DFT-r2SCAN run on rhombohedral Sc4Ag2NiAl (R-3m, rhombohedral) finished: K0 = 93 GPa
DFT-r2SCAN run on orthorhombic PdNi3 (Imm2, orthorhombic), ferromagnetic order finished: density of states within about 0.4 eV of the Fermi energy = 1.193 states/eV per atom, spin polarization near the Fermi level = -76.16 %, highest spin moment of any atom = 0.815 μ_B
DFT (LDA) run on cubic CoPt7 (Fm-3m, cubic), +2% biaxial strain parallel to (001) (remark: doubtful) finished: density of states within about 0.2 eV of the Fermi energy = 1.478 states/eV per atom
DFT-HSE06 run on GdCN2F (Cmcm) finished: theoretical band gap = 3.86 eV
TPSS run on 6R-TaSe2 finished: theoretical band gap = 0.00 eV [observed: TaSe2 (2H, P63/mmc): band gap = 0 eV (a metal, no gap)]
DFT-PBEsol run on IrCo5Ni4 (P3m1), at 2.5 GPa finished: density of states within about 0.2 eV of the Fermi energy = 1.155 states/eV per atom, spin polarization near the Fermi level = -48.96 %, highest spin moment of any atom = 1.686 μ_B
HSE06+D3 run on C5FeO5 (C2/c), +1.2% biaxial strain in the (100) plane finished: electron band mass = 2.80 mₑ
M06-SX run on trigonal BeSe (P-3m1, trigonal) finished: theoretical lowest direct bandgap = 5.470 eV, directionally averaged hole effective mass (harmonic mean) = 0.453 mₑ [observed: BeSe (zincblende, F-43m): smallest direct gap = 5.5 eV (direct gap at zone centre)]
DFT-r2SCAN run on Mg3Al2Se6 (R3) finished: θD from the mean sound velocity = 252.8 K
r2SCAN+D4 run on C14H8S2 (P21/c) (remark: doubtful) finished: electron band mass = 2.33 mₑ
SevenNet-l3i5+D3(BJ) (machine-learned potential) run on orthorhombic LaTaO4, shear strain of +1.5% between the [001] and [100] directions finished: elastic strain energy = 0.872 meV/atom, shear stress component = 1.360 GPa
DFT-PBEsol run on EuCuSF (P4/nmm), -1% uniaxial strain along [001] finished: cell volume per atom = 15.5 Å³/atom [observed: unstrained EuCuSF (P4/nmm): volume = 16.85 Å³/atom (diffraction)]
DFT-PBEsol run on Co2Ir2NiAg (Amm2) finished: cell volume per atom = 12.7 Å³/atom
DFT-HSE06 run on trigonal SiBi4Te7 (P-3m1, trigonal), P = 4 GPa finished: theoretical lowest direct bandgap = 0.604 eV
PET-OMAD-S (machine-learned potential) run on tetragonal La2RhPt3Sn4 (P-4m2, tetragonal) (remark: without LO-TO splitting) finished: top zone-centre optical mode = 205 cm^-1
DFT-PBEsol run on cubic TiN (Pm-3m, cubic) finished: density of states within about 0.4 eV of the Fermi energy = 0.790 states/eV per atom, relative energy E_rel vs. the WC-type polymorph = 752.8 meV/atom